We ran PET-OMat-S (machine-learned potential) on gallium antimonide and found that its VRH shear modulus G is 30.32 GPa, its modulus of elasticity (Hill average) is 74.48 GPa, its elastic stiffness constant C11 is 74.48 GPa, its elastic stiffness constant C12 is 31.29 GPa, its elastic stiffness constant C44 is 38.05 GPa and its Poisson's ratio νH in the Hill approximation is 0.228. In the lab, it shows a shear modulus of 35.4 GPa (zincblende, isotropic polycrystal average), a Young's modulus of 76 GPa (sphalerite), a C11 of 90.89 GPa (zinc blende), a C12 of 41.2 GPa (302 K, ultrasonic pulse-echo), a C44 of 43.3 GPa (single crystal, 298 K, adiabatic) and a Poisson's ratio of 0.248 (isotropic average of measured elastic constants).